DFT results

Cd4ZnSe2Te3 (space group C2, No. 5), Te-site Sb (Sb_Te) (site 3 of 3), 1 out of 9 by DFT-HSE06 (remark: doubtful: the cells may be in different spin or electronic states, so their differences needn't come from the stated change) → calculated largest energy gap near the Fermi level 0.576 eV
potassium silver zirconium fluoride (KAgZrF6) (space group P312, No. 149), neutral interstitial He (He_i), 27-atom host supercell by DFT-HSE06 → calculated largest energy gap near the Fermi level 5.540 eV, calculated highest occupied to lowest unoccupied eigenvalue gap 5.540 eV
MgCd4S3Se2 (space group Cm, No. 8), Cd-site Bi (Bi_Cd) (next to 4 Se), 1 out of 12 by r2SCAN+rVV10 → calculated largest energy gap near the Fermi level 1.008 eV, calculated highest occupied to lowest unoccupied eigenvalue gap 0.178 eV
alpha-cristobalite beryllium fluoride (space group P4_12_12, No. 92), F-site O (O_F), 1 out of 16 by mBEEF → calculated largest energy gap near the Fermi level 5.462 eV, calculated highest occupied to lowest unoccupied eigenvalue gap 2.125 eV
Mg2Zn3S4Se (space group Cm, No. 8), neutral missing S atom (v_S) (site 2 of 4), 30-atom host supercell by DFT-HSE06 → calculated largest energy gap near the Fermi level 2.910 eV, calculated highest occupied to lowest unoccupied eigenvalue gap 2.910 eV
Ba2ZnSi2O7 (space group C2/c, No. 15), O-site Cl (Cl_O) (site 4 of 4), 1 out of 14 by r2SCAN+D3(BJ) → calculated largest energy gap near the Fermi level 3.035 eV, calculated highest occupied to lowest unoccupied eigenvalue gap 0.564 eV
RbKAgP (space group Amm2), Ca substituting for Rb, 1 in 8 by DFT (LDA) → calculated largest energy gap near the Fermi level 1.028 eV, calculated highest occupied to lowest unoccupied eigenvalue gap 0.000 eV
zinc tin selenide (Zn2SnSe4) (space group I-4, No. 82), Sn-site Pb (Pb_Sn), 1 out of 5 by B3LYP → calculated largest energy gap near the Fermi level 1.694 eV, calculated highest occupied to lowest unoccupied eigenvalue gap 1.694 eV
Al2BiSbO8 (space group Cmmm) by r2SCANh (remark: doubtful) → calculated largest energy gap near the Fermi level 1.869 eV
trirutile Ta2VO6, vanadium-site Nb (Nb_V), 1 out of 4 by revPBE0 (remark: not the ground state) → calculated largest energy gap near the Fermi level 0.339 eV, calculated highest occupied to lowest unoccupied eigenvalue gap 0.000 eV, net spin magnetic moment per cell 8 μB, maximum atom-resolved spin moment 2.373 μB
Cs2SeF4Cl2 (space group I4/m), Br substituting for Cl, 1 in 8 by DFT-HSE06 → calculated largest energy gap near the Fermi level 3.723 eV, calculated highest occupied to lowest unoccupied eigenvalue gap 3.723 eV
AgGa3As2Se2 (space group P-4m2, No. 115), Ag-site Ca (Ca_Ag), 1 out of 4 by DFT-HSE06 → calculated largest energy gap near the Fermi level 0.870 eV, calculated highest occupied to lowest unoccupied eigenvalue gap 0.000 eV
magnesium aluminum selenide (MgAl2Se4) (space group P-42m, No. 111) by B1WC → calculated largest energy gap near the Fermi level 2.998 eV, calculated highest occupied to lowest unoccupied eigenvalue gap 2.998 eV
Cd3Zn4S3Te4 (space group R3m, No. 160), S-site P (P_S) (site 2 of 3), 1 out of 9 by DFT-r2SCAN → calculated largest energy gap near the Fermi level 0.587 eV, calculated highest occupied to lowest unoccupied eigenvalue gap 0.000 eV
rock-salt gallium(III) nitride (space group Fm-3m, No. 225), Ga-site Mo (Mo_Ga), 1 out of 27 by r2SCAN+D3(BJ) → calculated largest energy gap near the Fermi level 0.874 eV, calculated highest occupied to lowest unoccupied eigenvalue gap 0.191 eV [lab value: undoped GaN (P63mc): band gap = 3.4 eV (bulk)]
Al2CS (space group P-4m2, No. 115), Al-site Sn (Sn_Al), 1 out of 16 by WC → calculated largest energy gap near the Fermi level 0.299 eV, calculated highest occupied to lowest unoccupied eigenvalue gap 0.000 eV
calcium lanthanum selenide (CaLa2Se4) (space group I-42d, No. 122) by DFT-HSE06 → calculated largest energy gap near the Fermi level 2.658 eV, calculated highest occupied to lowest unoccupied eigenvalue gap 2.658 eV
silver gold sulfide (Ag3AuS2) (space group C2/c, No. 15), neutral Au-on-Ag antisite defect (Au_Ag) (6-fold site), 24-atom host supercell by DFT-HSE06 → calculated largest energy gap near the Fermi level 1.533 eV, calculated highest occupied to lowest unoccupied eigenvalue gap 1.533 eV
Al2SiS (space group I-42d, No. 122), S-site Se (Se_S), x_Se = 6.25% by DD-r2SCANH → calculated largest energy gap near the Fermi level 1.927 eV, calculated highest occupied to lowest unoccupied eigenvalue gap 1.927 eV
Bi2Sb4SeTe8 (space group P3m1, No. 156), neutral Bi-on-Sb antisite defect (Bi_Sb) (site 2 of 4), 45-atom host supercell by TASK → calculated largest energy gap near the Fermi level 0.585 eV, calculated highest occupied to lowest unoccupied eigenvalue gap 0.585 eV
Ba2OsInO6 (space group Fm-3m) by DFT-HSE06 (remark: not the ground state) → calculated largest energy gap near the Fermi level 2.246 eV, calculated highest occupied to lowest unoccupied eigenvalue gap 2.246 eV, maximum atom-resolved spin moment 2.160 μB
AgCuZnSnTe4 (space group I-4) by DFT-HSE06 → calculated largest energy gap near the Fermi level 0.436 eV, calculated highest occupied to lowest unoccupied eigenvalue gap 0.436 eV
scandium indium nitride (Sc4In3N7) (space group Imm2, No. 44), neutral missing N atom (v_N) (site 1 of 7), 28-atom host supercell by DFT-HSE06 → calculated largest energy gap near the Fermi level 1.111 eV, calculated highest occupied to lowest unoccupied eigenvalue gap 0.000 eV
magnesium zinc oxide (Mg5ZnO6) (space group Pmmm, No. 47), O-site N (N_O) (site 3 of 4), 1 out of 24 by DFT-HSE06 → calculated largest energy gap near the Fermi level 3.112 eV, calculated highest occupied to lowest unoccupied eigenvalue gap 1.832 eV, net spin magnetic moment per cell 1 μB, maximum atom-resolved spin moment 0.411 μB
monoclinic zirconium oxide (space group P2_1/c, No. 14), Zr-site Sr (Sr_Zr), 1 out of 8 by DD-RSH-CAM (remark: doubtful: the moment doesn't fit the electron count, so bands are partly filled on this k-mesh) → calculated largest energy gap near the Fermi level 3.463 eV, calculated highest occupied to lowest unoccupied eigenvalue gap 0.000 eV, net spin magnetic moment per cell 1 μB, maximum atom-resolved spin moment 0.662 μB [lab value: undoped ZrO2 (P21/c): band gap = 5.5 eV]
ilmenite-type magnesium metagermanate, Mg-site In (In_Mg), 1 out of 8 by DFT-r2SCAN → calculated largest energy gap near the Fermi level 4.059 eV, calculated highest occupied to lowest unoccupied eigenvalue gap 0.000 eV [lab value: undoped MgGeO3 (Pbca): optical gap = 5.68 eV (polycrystal, 295 K, diffuse reflectance)]
Cu2ZnGeTe4 (space group I-42m), Ag substituting for Cu, 1 in 8 by DFT-HSE06 (remark: doubtful) → calculated largest energy gap near the Fermi level 0.385 eV
LiO2Cl, sheet by DFT-PBEsol → calculated largest energy gap near the Fermi level 3.456 eV, calculated highest occupied to lowest unoccupied eigenvalue gap 3.456 eV
ordered CdS0.2Te0.8 (space group Cm, No. 8), neutral missing Te atom (v_Te) (site 4 of 4), 30-atom host supercell by DFT (LDA) (remark: doubtful) → calculated largest energy gap near the Fermi level 0.324 eV
ordered In0.5Ga0.5N (space group Cc, No. 9), In-site Al (Al_In) (site 1 of 2), 1 out of 12 by DFT-HSE06 (remark: doubtful: the cell isn't fully relaxed) → calculated largest energy gap near the Fermi level 1.796 eV, calculated highest occupied to lowest unoccupied eigenvalue gap 1.796 eV [lab value: In0.5Ga0.5N (alloy, wurtzite, P63mc): band gap = 1.75 eV (film, 295 K, optical absorption)]
CaZrTi2O7 (space group C2) by DFT (LDA) → calculated largest energy gap near the Fermi level 3.670 eV, calculated highest occupied to lowest unoccupied eigenvalue gap 3.670 eV
ZnWO4 (space group P2/c), Si substituting for O (3-fold site), 1 in 16 by DFT-r2SCAN (remark: doubtful) → calculated largest energy gap near the Fermi level 1.462 eV